Simulation summary

Crystal & Space group & measured & Method & Remark & Result \\
\hline
rhombohedral BaCo2(AsO4)2 & R-3 & - & r2SCAN+U & - & band gap pressure coefficient 27.9 meV/GPa; calculated volume deformation potential of the band gap a_V -1.52 eV; calculated V(∂E_g^dir/∂V) -0.12 eV; fractional change in magnetic moment per fractional change in volume 0.00; modulus of hydrostatic compression 54.6 GPa \\
In2Se3 & Imm2 & In2Se3 (beta' (monoclinic, layered), C2/m): bulk modulus = 41.7 GPa (powder, synchrotron XRD in diamond anvil cell) & r2SCAN+rVV10 & - & band gap pressure coefficient 8.4 meV/GPa; calculated volume deformation potential of the band gap a_V -0.24 eV; calculated V(∂E_g^dir/∂V) 0.00 eV; modulus of hydrostatic compression 28.8 GPa \\
monoclinic C9H12INO3 & P21 & - & r2SCAN+rVV10 & - & band gap pressure coefficient -197 meV/GPa; calculated volume deformation potential of the band gap a_V 2.98 eV; calculated V(∂E_g^dir/∂V) 2.87 eV; modulus of hydrostatic compression 15.1 GPa \\
orthorhombic SrYAgSe2S & Cmcm & - & r2SCAN meta-GGA & - & band gap pressure coefficient -39.5 meV/GPa; calculated volume deformation potential of the band gap a_V 2.10 eV; calculated V(∂E_g^dir/∂V) 0.72 eV; modulus of hydrostatic compression 53.2 GPa \\
rhombohedral SrMo(BO3)2 & R-3 & - & r2SCAN+U & - & band gap pressure coefficient 0.2 meV/GPa; calculated volume deformation potential of the band gap a_V -0.02 eV; calculated V(∂E_g^dir/∂V) -0.53 eV; fractional change in magnetic moment per fractional change in volume 0.08; modulus of hydrostatic compression 113 GPa \\
CuMoTeO6 & P-421m & - & r2SCAN+rVV10 & - & band gap pressure coefficient -6.5 meV/GPa; calculated volume deformation potential of the band gap a_V 0.42 eV; calculated V(∂E_g^dir/∂V) 0.28 eV; fractional change in magnetic moment per fractional change in volume 0.03; modulus of hydrostatic compression 65.0 GPa \\
GaAs & - & pressure slope of the gap = 110 meV/GPa, bulk modulus = 74.8 GPa (single crystal, 300 K, from single-crystal elastic constants) & r2SCAN meta-GGA & - & band gap pressure coefficient 111 meV/GPa; calculated volume deformation potential of the band gap a_V -8.02 eV; calculated V(∂E_g^dir/∂V) -8.02 eV; modulus of hydrostatic compression 72.5 GPa \\
monoclinic Ag2Mg2SeO6 & C2/m & - & r2SCAN meta-GGA & - & band gap pressure coefficient 27.2 meV/GPa; calculated volume deformation potential of the band gap a_V -2.05 eV; calculated V(∂E_g^dir/∂V) -1.40 eV; modulus of hydrostatic compression 75.5 GPa \\
tetragonal MgInAlO4 & P4122 & - & r2SCAN meta-GGA & - & band gap pressure coefficient 32.5 meV/GPa; calculated volume deformation potential of the band gap a_V -5.92 eV; calculated V(∂E_g^dir/∂V) -5.72 eV; modulus of hydrostatic compression 182 GPa \\
cubic ZnCr2Se2S2 & F-43m & - & r2SCAN meta-GGA & - & band gap pressure coefficient 2.0 meV/GPa; calculated volume deformation potential of the band gap a_V -0.17 eV; fractional change in magnetic moment per fractional change in volume 0.40; modulus of hydrostatic compression 85.0 GPa \\
triclinic NH4ZnBP2O8 & P-1 & - & r2SCAN meta-GGA & - & band gap pressure coefficient 86.9 meV/GPa; calculated volume deformation potential of the band gap a_V -3.84 eV; calculated V(∂E_g^dir/∂V) -4.27 eV; modulus of hydrostatic compression 44.3 GPa \\
AgInTe2 & P-4m2 & AgInTe2 (I-42d): bulk modulus = 34.01 GPa (powder) & r2SCAN+rVV10 & - & band gap pressure coefficient 50.8 meV/GPa; calculated volume deformation potential of the band gap a_V -2.29 eV; calculated V(∂E_g^dir/∂V) -2.29 eV; modulus of hydrostatic compression 45.1 GPa \\
tetragonal ZnCl2 & P42/nmc & ZnCl2 (low-pressure phase): bulk modulus = 15.1 GPa & r2SCAN+rVV10 & - & band gap pressure coefficient -5.5 meV/GPa; calculated volume deformation potential of the band gap a_V 0.11 eV; calculated V(∂E_g^dir/∂V) 0.11 eV; modulus of hydrostatic compression 19.0 GPa \\
BaSr2In2O6 & I4/mmm & - & r2SCAN meta-GGA & - & band gap pressure coefficient 14.0 meV/GPa; calculated volume deformation potential of the band gap a_V -1.47 eV; calculated V(∂E_g^dir/∂V) -2.95 eV; modulus of hydrostatic compression 105 GPa \\
W3MoTe4Se4 & P3m1 & - & r2SCAN+rVV10 & - & band gap pressure coefficient 45.8 meV/GPa; calculated volume deformation potential of the band gap a_V -1.69 eV; calculated V(∂E_g^dir/∂V) -1.69 eV; modulus of hydrostatic compression 36.9 GPa \\
inverse spinel NiFe2O4 & Imma & NiFe2O4 (spinel, Fd-3m): bulk modulus = 182.3 GPa & r2SCAN+U & - & band gap pressure coefficient -8.3 meV/GPa; calculated volume deformation potential of the band gap a_V 1.64 eV; calculated V(∂E_g^dir/∂V) 0.75 eV; fractional change in magnetic moment per fractional change in volume 0.14; modulus of hydrostatic compression 198 GPa \\
MgNb2O6 & P21/c & - & r2SCAN meta-GGA & - & band gap pressure coefficient 0.8 meV/GPa; calculated volume deformation potential of the band gap a_V -0.09 eV; calculated V(∂E_g^dir/∂V) -0.02 eV; modulus of hydrostatic compression 110 GPa \\
monoclinic Co3Nb(PO4)4 & Pm & - & r2SCAN+U & - & band gap pressure coefficient -15.3 meV/GPa; calculated volume deformation potential of the band gap a_V 0.80 eV; calculated V(∂E_g^dir/∂V) 0.72 eV; fractional change in magnetic moment per fractional change in volume 0.01; modulus of hydrostatic compression 52.1 GPa \\
monoclinic Ca4Mg4O(PO4)4F3 & C2 & - & r2SCAN meta-GGA & - & band gap pressure coefficient 3.6 meV/GPa; calculated volume deformation potential of the band gap a_V -0.35 eV; calculated V(∂E_g^dir/∂V) -0.36 eV; modulus of hydrostatic compression 97.5 GPa \\
Sr4GeN4 & P21/c & - & r2SCAN meta-GGA & - & band gap pressure coefficient 34.4 meV/GPa; calculated volume deformation potential of the band gap a_V -2.39 eV; modulus of hydrostatic compression 69.5 GPa \\
α-Pb3V2O8 & C2 & - & r2SCAN meta-GGA & - & band gap pressure coefficient -27.5 meV/GPa; calculated volume deformation potential of the band gap a_V 1.00 eV; calculated V(∂E_g^dir/∂V) 1.00 eV; modulus of hydrostatic compression 36.5 GPa \\
hexagonal Tb3FeGaS7 & P63 & - & r2SCAN meta-GGA & 4f levels left out; 4f moments left out & band gap pressure coefficient -16.8 meV/GPa; calculated volume deformation potential of the band gap a_V 1.13 eV; calculated V(∂E_g^dir/∂V) 0.36 eV; fractional change in magnetic moment per fractional change in volume 0.15; modulus of hydrostatic compression 67.1 GPa \\
Sr2SiO4 & P21/m & - & r2SCAN meta-GGA & - & band gap pressure coefficient 100 meV/GPa; calculated volume deformation potential of the band gap a_V -5.40 eV; calculated V(∂E_g^dir/∂V) -6.14 eV; modulus of hydrostatic compression 53.9 GPa \\
LaZn2PN4 & I-42m & - & r2SCAN meta-GGA & - & band gap pressure coefficient 34.7 meV/GPa; calculated volume deformation potential of the band gap a_V -5.42 eV; calculated V(∂E_g^dir/∂V) -3.35 eV; modulus of hydrostatic compression 156 GPa \\